Calculated properties

Nb2FeCo in Cm
functional: DFT-r2SCAN
volume per atom: 14 Å3/atom

Cs2BaSi4 in P2_13, treated as non-magnetic
functional: DFT-r2SCAN
volume per atom: 36 Å3/atom

Ga5Ge3 in P-1
functional: DFT-r2SCAN
volume per atom: 21 Å3/atom

Cu2TiO5 in Pnnm
functional: DFT-r2SCAN
volume per atom: 12 Å3/atom

Ca4MgPdSi2 in I4/mcm
functional: DFT-r2SCAN
volume per atom: 24 Å3/atom

Li27Cr4N16 in I-43m
functional: DFT-PBEsol
volume per atom: 9 Å3/atom

CoPd2Te2 in P321
functional: DFT-r2SCAN
volume per atom: 21 Å3/atom

CuZnAuS2 in R3m
functional: DFT-r2SCAN
volume per atom: 20 Å3/atom

Co2BeGe in P-6m2
functional: DFT-r2SCAN
volume per atom: 11 Å3/atom

KFe5Ti5F36 in P2/m
functional: r2SCAN+U
volume per atom: 15 Å3/atom

alpha-PtO2 in P-3m1
functional: r2SCAN+rVV10
volume per atom: 11 Å3/atom

Ba2WPN5 in Pnma
functional: DFT-r2SCAN
volume per atom: 19 Å3/atom

TiTa3O8 in Immm
functional: DFT-r2SCAN
volume per atom: 12 Å3/atom

Zn3SnO5 in Pmn2_1
functional: r2SCAN+rVV10
volume per atom: 12 Å3/atom

GeIrO4 in P-42_1m
functional: DFT-r2SCAN
volume per atom: 10 Å3/atom

CeScCdH7 in C2/m
functional: r2SCAN+rVV10
volume per atom: 10 Å3/atom

ScTa3N6 in Ia-3
functional: DFT-r2SCAN
volume per atom: 12 Å3/atom

Cd3NiCr8S16 in Cc
functional: DFT-r2SCAN
volume per atom: 19 Å3/atom

LaCo2AlO5 in P1
functional: r2SCAN+U
volume per atom: 11 Å3/atom

ZrNbMn3Ga in P-3m1
functional: DFT-r2SCAN
volume per atom: 16 Å3/atom

MoCrRh6 in P-6m2
functional: DFT-r2SCAN
volume per atom: 14 Å3/atom

FeIn2Al2O6N in P63mc
functional: r2SCAN+U
volume per atom: 11 Å3/atom

IrSe2 in Pnnm
functional: r2SCAN+rVV10
volume per atom: 19 Å3/atom
experiment: IrSe2 (Pnma): volume 19.35 Å³/atom (diffraction)

LaNbO3 in P-3
functional: DFT-r2SCAN
volume per atom: 15 Å3/atom

Li2CaB6Te2 in Aea2
functional: r2SCAN+rVV10
volume per atom: 16 Å3/atom

Ni2CuSi2 in P2_1/m
functional: DFT-r2SCAN
volume per atom: 12 Å3/atom

Zn3CoTe5 in P2_1
functional: r2SCAN+rVV10
volume per atom: 26 Å3/atom

W2Au3P5 in Pm, no spin
functional: r2SCAN+rVV10
volume per atom: 16 Å3/atom

MnAl3Ge in P-1, no spin
functional: DFT-r2SCAN
volume per atom: 15 Å3/atom

In3P2 in P3m1
functional: r2SCAN+rVV10
volume per atom: 26 Å3/atom

K2TiF6 in P-3m1
functional: r2SCAN+U
volume per atom: 14 Å3/atom
experiment: volume 14.63 Å³/atom (diffraction)

Ca2Os2O7 in C2
functional: DFT-r2SCAN
volume per atom: 12 Å3/atom
experiment: Ca2Os2O7 (Imma): volume 12.22 Å³/atom (diffraction)